DFT results

Zr2HfO6 (I4/mmm)
functional: HSE06@PBE
theoretical band gap: 5.4 eV

trigonal ordered SnS0.5Se1.5 (P-3m1), (0001) in-plane biaxial strain of +1%
functional: PBE+D3
theoretical band gap: 0.5 eV

tetragonal ordered Ga0.6Al0.4N (I-4m2), +1% [001] uniaxial strain
functional: GGA-PBE
theoretical band gap: 2.3 eV
lab value: Ga0.6Al0.4N (alloy, wurtzite, P63mc): band gap 4.22 eV (film, 295 K, optical transmission)

orthorhombic O6 Si2 Zr1 (C222)
functional: DFT-LDA
theoretical band gap: 4.8 eV

rhombohedral ordered KCl0.5Br0.5 (R-3m), under biaxial strain of +2.25% in the (0001) plane, other dimensions fixed
functional: HSE06@PBE
theoretical band gap: 5.7 eV

trigonal Hf1 S1 Se1 (P3m1), (0001) in-plane biaxial strain of +1%
functional: GW (G₀W₀@PBE)
theoretical band gap: 1.5 eV

monoclinic H2 O1 Sn2 (C2/m), under biaxial strain of +1.5% in the (010) plane, other dimensions fixed
functional: rev-vdW-DF2
theoretical band gap: 0.4 eV

monoclinic Ge1 N2 O1 Si1 (P2_1), under biaxial strain of +2.25% in the (100) plane, other dimensions fixed
functional: GGA-PBEsol
theoretical band gap: 3.1 eV